Simulation summary

berthierite (FeSb2S4) by LAK → spin moment per Fe atom 3.52 μB
FeSiO3 (Pbca) by rev-vdW-DF2 (remark: it relaxed far from the starting structure) → spin moment per Fe atom 3.37 μB
PbFe12O19 (P63/mmc) by PBE+U → spin moment per Fe atom 3.87 μB, spin moment per O atom 0.38 μB
Fe7C3 (Pnma, No. 62) by PBE → spin moment per Fe atom 1.86 μB
β-FeNaO2 by PBE+U → spin moment per Fe atom 3.59 μB [observed: ordered moment = 4.2 μB (β, for Fe, 290 K)]
tetragonal FeTe by HSEsol → spin moment per Fe atom 3.33 μB [observed: ordered moment = 2.3 μB (for Fe, approximate)]
spinel Cr2FeO4 by r2SCAN+U → spin moment per Fe atom 3.32 μB, spin moment per Cr atom 2.45 μB
Tb3Fe5O12 (Ia-3d) by r2SCAN+D3 (remark: 4f moments left out) → spin moment per Fe atom 3.83 μB
Fe2P (P-62m) by r2SCANh → spin moment per Fe atom 2.97 μB [observed: ordered moment = 1.7 μB (single crystal, for Fe, 77 K, polarized neutron diffraction at liquid-nitrogen temperature)]
AlFe (Pm-3m, No. 221) by PBE+D3 → spin moment per Fe atom 0.70 μB [observed: ordered moment = 0 μB (for Fe)]
K2FeGe3Se8 (P21) by HSE06 → spin moment per Fe atom 3.50 μB
L10 PtFe (P4/mmm, No. 123) by r2SCAN+D3 → spin moment per Fe atom 3.27 μB, spin moment per Pt atom 0.40 μB [observed: ordered moment = 2.8 μB (for Fe, by neutron diffraction, on a bulk sample)]
FeOCl (Pmmn, No. 59) by r2SCAN → spin moment per Fe atom 3.75 μB
awaruite (Ni3Fe) by AM05 → spin moment per Fe atom 2.83 μB, spin moment per Ni atom 0.67 μB [observed: ordered moment = 2.97 μB (for Fe, neutron diffraction), ordered moment = 0.6 μB (for Ni, ordered alloy, neutron diffraction and magnetization)]
ferberite (WFeO4) by HSE06+D3 (remark: D3 may have made this false) → spin moment per Fe atom 3.41 μB [observed: ordered moment = 4.75 μB (for Fe, at 30 K, by neutron diffraction, on a powder)]
alpha-Fe2SiO4 by HSEsol → spin moment per Fe atom 3.46 μB [observed: ordered moment = 3.83 μB (fayalite, for Fe, 35 K, M2 site, neutron diffraction)]